## Cd1 S5 Zn4 in #44
HSE06 hybrid DFT results
theoretical bandgap energy: 2.90 eV
lab value: Cd1 S5 Zn4 (alloy, F-43m): band gap 3.25 eV (film, 190 nm, optical absorption)

## F2 Ni1 Pt1 in #166
HSE12 results
theoretical bandgap energy: 0.00 eV

## Cd1 Pb3 S4(100) surface in #44, 8.1 Å slab
SG4 results
theoretical bandgap energy: 1.58 eV

## Sn3Ge5Se8 in Cm
HSE06 hybrid DFT results
theoretical bandgap energy: 1.30 eV